Within PET-OMat-S (machine-learned potential), BaCu2Al in #194 is found to have a shear modulus (VRH average) of 19.64 GPa, a VRH Young's modulus of 51.62 GPa, an elastic tensor component C11 of 103.1 GPa, an elastic tensor component C12 of 37.95 GPa, an elastic tensor component C13 of 17.83 GPa and an elastic tensor component C33 of 74.41 GPa.

Within HSE, wurtzite ZnO (+2% strain applied along the [11-20] axis) is found to have a calculated E_gap of 2.48 eV. When unstrained ZnO (wurtzite, P63mc) is measured, the band gap is 3.2 eV.

Within GGA-PBEsol, Mg3Cd3Se2Te4 in #156 (+1% biaxial strain in (0001), no Poisson relaxation) (remark: without LO-TO splitting) is found to have a highest Γ-point phonon frequency of 291 cm⁻¹.

β-BeO (-1% strain applied along the [110] axis) was studied in GGA-PBEsol, where its energy relative to the unstrained structure equals 0.752 meV per atom and its uniaxial tensile stress (negative in compression) equals -3.375 GPa.

NaLiCdTiO4 in #82 ((001) plane strained biaxially by -3%) was studied in r²SCAN, where its (001) out-of-plane strain equals 5.468 %.

Within RS-DDH, CaRhO6Br in #149 is found to have a calculated E_gap of 1.72 eV.

In4Al2PAs5 in #156 was studied in r²SCAN, where its volume per atom equals 26.1 Å³/atom.

Within MACE-MPA-0 (machine-learned potential), YHfCu in P4/nmm is found to have an elastic tensor component C44 of 34.16 GPa, a Poisson's ratio νH in the Hill approximation of 0.315, a longitudinal sound speed in the polycrystalline material of 3.773 km s⁻¹, a transverse sound velocity vt of the polycrystalline aggregate of 1.960 km s⁻¹ and a Debye temperature (elastic) of 231.7 K.

Within HSE, InSbV2O8 in #3 is found to have a ρ of 3.246 g/cm^3, a mean nearest-neighbor separation of 1.747 angstrom, an a-axis length of 5.524 angstrom, a cell parameter along the b axis of 6.746 angstrom, a c of 6.408 angstrom and an angle between the a and c axes of the conventional cell of 92.10 deg.

KGaGe in #194 was studied in DFT-LDA, where its ΔHf equals -0.22 eV atom⁻¹.

Within r²SCAN, Pt2SSe in #115 is found to have a shear modulus (VRH average) of 29.46 GPa, a VRH Young's modulus of 82.19 GPa, an elastic tensor component C11 of 189.7 GPa, an elastic tensor component C12 of 53.63 GPa and an elastic tensor component C13 of 117.4 GPa.

Within HSE, La2AsTe in #166 is found to have an elastic tensor component C13 of 49.05 GPa, an elastic tensor component C33 of 92.76 GPa, an elastic tensor component C44 of 52.44 GPa, a Poisson's ratio νH in the Hill approximation of 0.264, a longitudinal sound speed in the polycrystalline material of 4.206 km s⁻¹ and a transverse sound velocity vt of the polycrystalline aggregate of 2.383 km s⁻¹.

Within PET-OMAD-S (machine-learned potential), InGaB2N4 in I-42m is found to have a shear modulus (VRH average) of 132.7 GPa, a VRH Young's modulus of 334.2 GPa, an elastic tensor component C11 of 346.4 GPa, an elastic tensor component C12 of 167.5 GPa, an elastic tensor component C13 of 157.2 GPa and an elastic tensor component C33 of 436.8 GPa.

Within GGA-PBEsol, Ba2Au3Si in Pmm2 is found to have a volume per atom of 26.7 Å³/atom.

Within HSE, BaSrGe4P4 in #10 (remark: doubtful: it includes the strain energy of another functional's geometry) is found to have a ΔHf of -0.41 eV atom⁻¹.

Ga5AlSb4As2 in #156 was studied in WC, where its volume per atom equals 27.1 Å³/atom.

CO2 in P43212 was studied in PET-OMAD-S (machine-learned potential) (remark: without LO-TO splitting), where its highest Γ-point phonon frequency equals 1238 cm⁻¹. Measurements on CO2 (alpha-CO2 (cubic), Pa-3) find a highest zone-centre phonon of 2344 cm⁻¹ (film, 65 K, infrared transmission spectroscopy).

Au2Ag2Al in I4/mmm (on the lattice of Pd2Ag2Al) was studied in HSE, where its N(E) within ~0.2 eV of EF equals 0.208 states/eV per atom.

Within GGA-PBEsol, RbCaSbBr6 in #149 is found to have a volume per atom of 38.5 Å³/atom.

Within r²SCAN, Li4Cl3Br in Pm-3m (remark: without LO-TO splitting) is found to have a highest Γ-point phonon frequency of 292 cm⁻¹.

As4Se4IBr3 in #8 was studied in r2SCAN+D3(BJ), where its ΔHf equals -0.36 eV atom⁻¹.

Ba2SrPbTe3S in #6 was studied in r²SCAN, where its ρ equals 5.389 g/cm^3, its mean nearest-neighbor separation equals 3.170 angstrom, its a-axis length equals 8.257 angstrom, its cell parameter along the b axis equals 4.682 angstrom, its c equals 8.345 angstrom and its angle between the a and c axes of the conventional cell equals 110.0 deg.

Within r²SCAN, Na2HgSiS4 in #121 (-3% strain applied along the [110] axis) (remark: without LO-TO splitting) is found to have a highest Γ-point phonon frequency of 539 cm⁻¹.

Within GGA-PBEsol, AlGaSb2O8 in #3 ((001) plane strained biaxially by +0.5%) is found to have a lowest zone-center optical phonon frequency (negative if imaginary) of 166.4 cm⁻¹, a mean electronic dielectric constant ε∞ of 4.475 and a direction-averaged n(0) of 2.115.

Within r²SCAN, Y3Ni2Au in #123 is found to have a N(E) within ~0.2 eV of EF of 0.695 states/eV per atom.

Within MACE-MPA-0 (machine-learned potential), SrTiO3 in #11 is found to have a volume per atom of 16.5 Å³/atom. Experimentally, SrTiO3 (Pm-3m) has a volume of 11.91 Å³/atom (diffraction).

Within HSE06+BSE, B8 BeS is found to have a refractive index at 589 nm including excitonic effects of 3.124.

Pd5In in #187 was studied in DFT-LDA, where its volume per atom equals 15.1 Å³/atom.

Within r²SCAN, Ca2SeTe in #187 is found to have a calculated minimum direct energy gap of 2.925 eV.

Within HSE, CsAgCl2 in #129 is found to have a ρ of 3.968 g/cm^3, a mean nearest-neighbor separation of 2.822 angstrom, an a-axis length of 5.109 angstrom, a c of 9.994 angstrom and a ⟨dNN⟩ (Ag site, 5-fold coordination) of 2.694 angstrom.

Within r²SCAN, Ga2Al4N5P in #156 ((11-20) plane strained biaxially by +2.25%) is found to have a lowest zone-center optical phonon frequency (negative if imaginary) of 75.40 cm⁻¹.

YAlF6 in Fm-3m (+3% biaxial strain in the (001) plane) was studied in GGA-PBEsol, where its lowest zone-center optical phonon frequency (negative if imaginary) equals 69.22 cm⁻¹, its mean electronic dielectric constant ε∞ equals 1.956, its direction-averaged n(0) equals 1.399 and its ne − no equals -0.005.